Computed values

Formula; Space group; Case; measured; Functional; Remark; Result
As₄Ba₃Sn₂; P2₁/c; -; volume = 32.65 Å³/atom (diffraction); PET-MAD-S 1.6+D3(BJ) (machine-learned potential); -; V/N 32.7 A^3/atom
palmierite-type O₈Sr₃V₂; -; +1.2% uniaxial strain along [0001]; -; r²SCAN; doubtful; hole conductivity effective mass (directional harmonic mean) 2.197 m0
SnSi3C4; P-43m; -0.5% biaxial strain in the (111) plane; -; MACE-MPA-0 (machine-learned potential); -; V/N 11.7 A^3/atom
rock-salt PbSe; -; started as rocksalt; volume = 28.45 Å³/atom (120 K, diffraction); LDA; -; V/N 28.1 A^3/atom